Task: estimate the r2SCAN+rVV10 result for Rb2KAg3As2 in R-3m.
Answer: in-plane electron effective mass m*ab 0.24 m0 and electron m* (∥ c) 2.1 m0

Task: estimate the r2SCAN result for Ba2SrPt2 in P4/mbm.
Answer: real part ε1 of the complex permittivity for 633 nm light 5.0 and imaginary part of the relative permittivity at 633 nm 9.1

Task: estimate the r2SCAN result for Cu2MgZr2 in P42/mnm.
Answer: compression modulus 106 GPa

Task: estimate the r2SCAN result for Hg2ILiO6 in R-3.
Answer: density-of-states mass of conduction electrons 0.31 m0, CB effective density of states at room temperature 4.2e+18 cm⁻³, energy separation to the next conduction band 2.10 eV, valence-band hole effective mass 2.3 m0, hole DOS mass mdh 3.6 m0 and effective density of states in the valence band at room temperature 1.7e+20 cm⁻³

Q: What does r2SCAN give for HfMo2Nb in P4/mmm?
A: The real part ε1 of the complex permittivity for 633 nm light is -4.8 and the imaginary part of the relative permittivity at 633 nm is 14.

Q: What does r2SCAN+rVV10 give for AgBaInSe3 in P21/m?
A: The electron effective mass me* along the b direction is 0.17 m0, the electron effective mass along a direction 13° from [001] is 0.20 m0 and the me* (13° from a*) is 0.21 m0.

Task: estimate the r2SCAN result for AgO3V in P21/m.
Answer: atomic volume 16 Å³/atom
In experiments on AgO3V (C2/c), the volume is 14.08 Å³/atom (diffraction).

Task: estimate the r2SCAN result for BaCu2Ga3 in Cmcm.
Answer: compression modulus 75 GPa

Q: What does r2SCAN+rVV10 give for Ag8GeTe6 in P1?
A: The mean Bader basin volume V_Bader of Ag is 21.3 Å³, the mean Bader basin volume V_Bader of Ge is 18.8 Å³ and the mean Bader basin volume V_Bader of Te is 33.5 Å³.

Task: estimate the r2SCAN result for Ca2(SO3)2·H2O in Pbcn.
Answer: elastic constant C44 22.9 GPa, elastic constant C55 37.5 GPa and elastic constant C66 33.2 GPa

Q: What does r2SCAN give for Ag3AlCa4 in Pmm2?
A: The unscreened free-carrier plasma energy ħω_p is 3.77 eV, the lowest bare plasma energy over all polarisations is 3.09 eV, the lowest plasmon energy ħω_pl is 10.10 eV, the −Re(ε)/Im(ε) at a wavelength of 633 nm is 1.0, the fraction of incident sunlight absorbed by an opaque specimen is 29 % and the visible light transmittance of a 10 nm film is 44 %.

Task: estimate the r2SCAN result for AuCa2Zn in Amm2.
Answer: Fermi-level DOS projected onto Ca 3d orbitals (per eV per Ca atom) 0.58, Fermi-level DOS projected onto Au 5d orbitals (per eV per Au atom) 0.044 and Fermi-level DOS projected onto Zn 3d orbitals (per eV per Zn atom) 0.005

Q: What does r2SCAN+U give for AlMg30O32V in P4/mmm?
A: The net magnetic moment μ is 0.0 μB/atom.

Q: What does r2SCAN give for CMgSc3 in C2/m?
A: The formation energy from the elements is -0.3 eV/atom.

Q: What does r2SCAN give for CaO9P2Sb2 in Pnma?
A: The principal EFG component Vzz at the Ca site is -3.99 ×10²¹ V/m², the ηQ(Ca) is 0.07, the magnitude of CQ(Ca) is 3.93 MHz and the highest-frequency Ca NQR line is 0.842 MHz.

Q: What does r2SCAN give for Heusler GeNi2Zn?
A: The formation energy from the elements is -0.2 eV/atom.

Task: estimate the r2SCAN result for Hf5MgN6 in C2/m.
Answer: hafnium 5d occupation number per atom 2.4, normalized first moment of the occupied Hf 5d projected density of states about EF -4.73 eV, nitrogen 2p occupation number per atom 4.2 and normalized first moment of the occupied N 2p projected density of states about EF -5.44 eV

Q: What does r2SCAN+rVV10 give for FrH8N3 in C2221?
A: The mean Bader basin volume V_Bader of Fr is 38.1 Å³, the mean Bader basin volume V_Bader of N is 19.0 Å³ and the mean Bader basin volume V_Bader of H is 4.4 Å³.

Task: estimate the r2SCAN+rVV10 result for SSeTi in P2/m.
Answer: formation energy from the elements -1.4 eV/atom

Task: estimate the r2SCAN result for YSnF7 in P21.
Answer: ρ 4.21 g/cm3

Task: estimate the r2SCAN+rVV10 result for Cd2SeTe in I-42d.
Answer: splitting of the top two valence bands 0.00 eV

Task: estimate the r2SCAN+rVV10 result for Dy3HfRb3Se8 in R-3m.
Answer: shortest Hf–Se distance 2.71 Å, shortest Dy–Se distance 2.84 Å and shortest Rb–Se distance 3.39 Å

Q: What does r2SCAN give for ErYO2Te in P21/m?
A: The atomic volume is 20 Å³/atom.

Q: What does HSE06 give for CuF16Sb2Xe2 in P21/c?
A: The highest Cu on-site moment magnitude within atom-centered spheres is 0.83 μ_B.